Calculated properties

formula & space group & case & functional & remark & result & lab value \\
\hline
Mo$_{2}$WNb & P4/mmm & - & GGA-PBEsol & - & bulk modulus B 268 GPa & - \\
MgIn2SnAs4 & I-42m & +1.5% biaxial strain in the (001) plane, other dimensions held & GGA-PBEsol & - & energy difference ΔE with respect to the unstrained lattice 4.362 meV/atom; average in-plane stress (σ$_{xx}$ + σ$_{yy}$)/2 (tensile > 0) 1.606 GPa & - \\
BeMg3TeS3 & Cm & - & GGA-PBEsol & - & conduction-band effective mass 0.26 m₀ & - \\
RbK3Na2As2 & P3m1 & - & LC-ωPBE & - & calculated E$_{gap}$ 4.81 eV & - \\
Ta$_{4}$Ba$_{5}$O$_{15}$ & P$\bar{3}$m1 & under uniaxial strain of +1.6% in the [1$\bar{1}$00] direction, other dimensions fixed & GGA-PBEsol & - & energy difference ΔE with respect to the unstrained lattice 2.704 meV/atom; uniaxial stress (+ tensile, − compressive) 3.756 GPa & - \\
AlGa$_{3}$N$_{4}$ & P$\bar{4}$3m & +1.6% axial strain in the [001] direction & vdW-DF & - & calculated E$_{gap}$ 2.54 eV & Al0.25Ga0.75N (alloy, amorphous): optical gap = 4.1 eV (film, from transmission cutoff near 300 nm, UV-visible transmission) \\
NiLaO$_{4}$ & P$\bar{1}$ & -1% axial strain in the [001] direction & HISS & - & V/N 12.7 A^3/atom & - \\
Rb4I3BrF4 & Amm2 & +1% uniaxial strain along [001] & MACE-MPA-0+D3(BJ) (machine-learned potential) & - & energy difference ΔE with respect to the unstrained lattice 0.534 meV/atom; uniaxial stress (+ tensile, − compressive) 0.521 GPa & - \\
MoPb$_{3}$O$_{6}$ & R$\bar{3}$ & - & LDA & doubtful: it includes the strain energy of another functional's geometry & enthalpy of formation -1.79 eV/atom & - \\
AgPbBr2Cl & Pm & - & HLE17 & - & calculated E$_{gap}$ 3.75 eV & - \\
HgCu$_{2}$BrCl$_{2}$I & P1 & ε$_{biax}$ = -0.8% in the (001) plane & PET-OMat-S (machine-learned potential) & without LO-TO splitting & maximum zone-center phonon frequency (no LO-TO splitting) 221 1/cm & - \\
LaBiTiAlO6 & R3 & - & HSE06 & - & V/N 11.7 A^3/atom & - \\
W$_{2}$TaSi$_{6}$ & C222 & - & MACE-MPA-0 (machine-learned potential) & without LO-TO splitting & maximum zone-center phonon frequency (no LO-TO splitting) 422 1/cm & - \\
Ga$_{2}$GeS & I$\bar{4}$2d & - & r²SCAN & - & lowest zone-center optical phonon frequency (negative if imaginary) 78.77 1/cm; c-axis lattice thermal conductivity at room temperature 9.724 W m-1 K-1 & - \\
Ga$_{2}$O$_{3}$ & R3m & ε$_{biax}$ = -0.5% in the (0001) plane & r²SCAN & - & V/N 10.2 A^3/atom & unstrained Ga2O3 (C2/m): volume = 10.44 Å³/atom (273 K, diffraction) \\
InCsS$_{2}$ & I$\bar{4}$m2 & - & r²SCAN & - & enthalpy of formation -1.14 eV/atom & - \\
NbKO$_{2}$ & R3m & - & GGA-PBEsol & - & enthalpy of formation -2.22 eV/atom & - \\
In$_{2}$MgSe$_{4}$ & I$\bar{4}$2m & ε$_{biax}$ = +0.8% in the (110) plane & HSE06 & - & V/N 29.3 A^3/atom & - \\
chalcopyrite AlAgS$_{2}$ & I$\bar{4}$2d & - & r²SCAN & - & lattice constant a 5.723 angstrom; lattice parameter c 10.34 angstrom; volumetric mass density 3.903 g/cm3; average nearest-neighbor distance 2.333 angstrom & a = 5.707, c = 10.28 Å (chalcopyrite, 298 K), density = 3.93 g/cm³ (chalcopyrite, 298 K) \\
Sc3AlN4 & Pm-3m & -0.75% uniaxial strain along [001] & HSE06 & - & V/N 10.7 A^3/atom & - \\
IrPbNaH$_{6}$ & P3m1 & - & GGA-PBEsol & - & hole eff. mass (directional harmonic avg.) 1.018 m₀; second-order elastic constant C$_{11}$ 62.30 GPa; second-order elastic constant C$_{12}$ 19.38 GPa; second-order elastic constant C$_{13}$ 7.11 GPa; second-order elastic constant C$_{33}$ 19.01 GPa & - \\
InAlGaB$_{2}$N$_{5}$ & Cm & - & r²SCAN & - & lattice constant a 15.49 angstrom; lattice parameter b 2.947 angstrom; lattice parameter c 4.298 angstrom; volumetric mass density 5.339 g/cm3; average nearest-neighbor distance 1.712 angstrom; angle β between the conventional lattice vectors a and c 106.0 ° & - \\
Al$_{2}$GaP$_{2}$Sb & I$\bar{4}$m2 & pressurized to 2 GPa & DD-RSH-CAM & - & calculated direct gap E$_{g}$,dir 1.716 eV & - \\
ZrBaAsPO$_{8}$ & Cm & ε$_{biax}$ = -1.6% in the (001) plane & r²SCAN & - & energy difference ΔE with respect to the unstrained lattice 3.073 meV/atom; average in-plane stress (σ$_{xx}$ + σ$_{yy}$)/2 (tensile > 0) -2.000 GPa & - \\